First-principles data

With PBE, we obtain for CdIn2GeO6 (P-6m2) (remark: doubtful) a shortest distance from Ge to its first shell of neighbours of 1.802 Å.
With PBE, we obtain for Ti3Co2NiSi3 (Amm2) (+2.25% biaxial (001) strain at constant perpendicular cell length) a mean distance to the nearest neighbour of 2.438 Å, a shortest distance from Ti to its first shell of neighbours of 2.600 Å and a longest distance from Ti to its first shell of neighbours of 3.178 Å.
With PBEsol, we obtain for TiVSi4 (Amm2) (+2.4% biaxial (010) strain at constant perpendicular cell length) (remark: doubtful) an energy relative to the unstrained cell of 15.52 meV/atom.
Calculations on AuAg2Ga2 (Aea2) with PBE (remark: doubtful: it includes the strain energy of another functional's geometry) yield a formation energy of 0.00 eV per atom.
Calculations on LiAg3O2 (Ibam) ((001) biaxial strain, ε = -1%) with PBE yield a lattice constant a of 6.004 Å, a lattice constant b of 9.905 Å, a lattice constant c of 5.774 Å, a density of 7.013 g/cm³, a mean distance to the nearest neighbour of 2.091 Å and a shortest distance from O to its first shell of neighbours of 2.041 Å. In the lab, LiAg3O2 (Ibam) shows a = 5.974, b = 9.945, c = 5.694 Å (diffraction, on the paper's own axes). In the lab, unstrained LiAg3O2 (Ibam) shows a density of 7.04 g/cm³.
With PBE, we obtain for H4FeO2Cl2 (C2/m) ((010) biaxial strain, ε = +1.5%) a largest spin moment on one atom of 3.691 μB.
With r2SCAN, we obtain for Pb3In2O5F2 (I4/mmm) a hole mass (harmonic mean over directions) of 0.776 m_e.
With MACE-MPA-0 (machine-learned potential), we obtain for CaCo2PAs (I4mm) (remark: doubtful: it relaxed to a cell whose proportions differ from the given one's by over 8%) a volume of 16.0 Å³ per atom.
With PBE, we obtain for Fe7Ni (Im-3m) (uniaxial strain ∥ [110]: +3%) (remark: doubtful) a density of states within about 0.2 eV of the Fermi level of 0.938 states/eV per atom.
With PBE+D3(BJ), we obtain for Al4TeSe2S (P3m1) ((0001) biaxial strain, ε = -0.75%) a lattice constant a of 3.742 Å, a lattice constant c of 16.37 Å, a density of 3.558 g/cm³, a mean distance to the nearest neighbour of 2.465 Å, a shortest distance from Te to its first shell of neighbours of 2.598 Å and a longest distance from Te to its first shell of neighbours of 2.598 Å.
With PBE, we obtain for NbW (R-3m) a formation energy of 0.41 eV per atom.
Calculations on Na2TaNbO6 (Fm-3m) with HSE06@PBE yield a calculated smallest direct gap of 3.748 eV.
With r2SCAN, we obtain for GeSiO4 (Cmmm) (+0.8% biaxial strain in the (001) plane) a volume of 8.7 Å³ per atom.
Calculations on Mo4Fe2C (Fd-3m) with PBE yield a lattice constant a of 11.32 Å. When it is measured, a = 11.26 Å.
Calculations on wurtzite copper monoiodide (P63mc) (uniaxial strain ∥ [0001]: +1%) with GFN1-xTB (tight binding) yield an energy relative to the unstrained cell of 0.629 meV/atom and a uniaxial stress, positive in tension of 0.680 GPa.
With SevenNet-l3i5 (machine-learned potential), we obtain for HfZrV2Si4 (Pmm2) (remark: doubtful: it relaxed to a cell whose proportions differ from the given one's by over 8%) a volume of 15.7 Å³ per atom.